Simulation summary

* BaPdGa<sub>6</sub> (P4/mmm, tetragonal): isotropic Eliashberg theory in r2SCAN isotropic Migdal–Eliashberg critical temperature 0.7 K
* Sc<sub>4</sub>CO (Imma, orthorhombic): isotropic Eliashberg theory in r2SCAN isotropic Migdal–Eliashberg critical temperature 0.1 K
* ScPdGe (P-62m): isotropic Eliashberg theory in r2SCAN isotropic Migdal–Eliashberg critical temperature 2.6 K; vs measured: superconducting temperature = 0.9 K (by resistivity and heat capacity, on a polycrystal)
* Ca<sub>3</sub>Ga<sub>4</sub> (Immm, orthorhombic): isotropic Eliashberg theory in r2SCAN isotropic Migdal–Eliashberg critical temperature 0.4 K
* ZrNb<sub>3</sub>C<sub>4</sub> (R-3m, rhombohedral): isotropic Eliashberg theory in PBEsol isotropic Migdal–Eliashberg critical temperature 9.2 K
* SrPd4P2 (P42/mnm): isotropic Eliashberg theory in r2SCAN isotropic Migdal–Eliashberg critical temperature 0.5 K
* Ti<sub>2</sub>TcAl (Fm-3m, cubic): isotropic Eliashberg theory in r2SCAN isotropic Migdal–Eliashberg critical temperature 0.0 K
* ScRuB<sub>2</sub> (Pnma, orthorhombic): isotropic Eliashberg theory in r2SCAN isotropic Migdal–Eliashberg critical temperature 10.6 K
* RbAg<sub>2</sub>In<sub>9</sub> (I4<sub>1</sub>/amd, tetragonal): isotropic Eliashberg theory in r2SCAN isotropic Migdal–Eliashberg critical temperature 4.3 K
* Nb<sub>4</sub>N<sub>5</sub> (I4/m, tetragonal): isotropic Eliashberg theory in PBEsol isotropic Migdal–Eliashberg critical temperature 8.5 K
* Y<sub>3</sub>Ir<sub>3</sub>Zn (Cmcm, orthorhombic): isotropic Eliashberg theory in PBEsol isotropic Migdal–Eliashberg critical temperature 0.4 K
* Tc<sub>2</sub>Si (I4/mmm, tetragonal): isotropic Eliashberg theory in PBEsol isotropic Migdal–Eliashberg critical temperature 0.8 K
* Ti<sub>2</sub>AlB<sub>2</sub> (P-6m2, hexagonal), spin-orbit: if heavy: isotropic Eliashberg theory in r2SCAN isotropic Migdal–Eliashberg critical temperature 0.0 K
* Sc<sub>3</sub>AlO (Pm-3m, cubic): isotropic Eliashberg theory in r2SCAN isotropic Migdal–Eliashberg critical temperature 0.5 K
* Ti<sub>2</sub>BN (Cmcm, orthorhombic): isotropic Eliashberg theory in r2SCAN isotropic Migdal–Eliashberg critical temperature 0.3 K
* hexagonal close-packed Ti: isotropic Eliashberg theory in r2SCAN isotropic Migdal–Eliashberg critical temperature 2.1 K; vs measured: superconducting temperature = 0.4 K (hcp)
* V<sub>3</sub>B<sub>4</sub> (Immm, orthorhombic): isotropic Eliashberg theory in r2SCAN isotropic Migdal–Eliashberg critical temperature 0.0 K
* BaSn<sub>3</sub> (P6<sub>3</sub>/mmc, hexagonal): isotropic Eliashberg theory in PBEsol isotropic Migdal–Eliashberg critical temperature 1.5 K
* ZrIn (P4/mmm, tetragonal): isotropic Eliashberg theory in r2SCAN isotropic Migdal–Eliashberg critical temperature 0.0 K
* Y<sub>2</sub>Re<sub>3</sub>Ru (P6<sub>3</sub>/mmc, hexagonal): isotropic Eliashberg theory in PBEsol isotropic Migdal–Eliashberg critical temperature 7.7 K
* Hf<sub>4</sub>GaC<sub>2</sub> (Cmcm, orthorhombic): isotropic Eliashberg theory in r2SCAN isotropic Migdal–Eliashberg critical temperature 0.3 K
* Sc<sub>3</sub>Ni<sub>2</sub>Si<sub>3</sub> (Cmcm, orthorhombic): isotropic Eliashberg theory in r2SCAN isotropic Migdal–Eliashberg critical temperature 0.0 K
* Ni3PtSi4 (P21/m): isotropic Eliashberg theory in r2SCAN isotropic Migdal–Eliashberg critical temperature 0.0 K
* D022 TaNi<sub>3</sub> (I4/mmm, tetragonal): isotropic Eliashberg theory in r2SCAN isotropic Migdal–Eliashberg critical temperature 0.0 K
* Zr<sub>4</sub>BN<sub>3</sub> (Pm-3m, cubic): isotropic Eliashberg theory in r2SCAN isotropic Migdal–Eliashberg critical temperature 4.9 K
* Tb<sub>2</sub>SeS (I4<sub>1</sub>/amd, tetragonal): isotropic Eliashberg theory in r2SCAN isotropic Migdal–Eliashberg critical temperature 4.6 K
* TiNbB (Cmcm, orthorhombic), spin-orbit: if heavy: isotropic Eliashberg theory in r2SCAN isotropic Migdal–Eliashberg critical temperature 9.1 K
* ZrMoGe (Pnma, orthorhombic): isotropic Eliashberg theory in r2SCAN isotropic Migdal–Eliashberg critical temperature 0.0 K
* Pd2CuSi4 (R-3m): isotropic Eliashberg theory in r2SCAN isotropic Migdal–Eliashberg critical temperature 6.6 K
* ZrMoN (P-62m): isotropic Eliashberg theory in r2SCAN isotropic Migdal–Eliashberg critical temperature 7.3 K
* Zr4MoC4 (I4/m): isotropic Eliashberg theory in r2SCAN isotropic Migdal–Eliashberg critical temperature 1.7 K
* La<sub>2</sub>SeCl<sub>2</sub> (R-3m, rhombohedral): isotropic Eliashberg theory in r2SCAN isotropic Migdal–Eliashberg critical temperature 0.7 K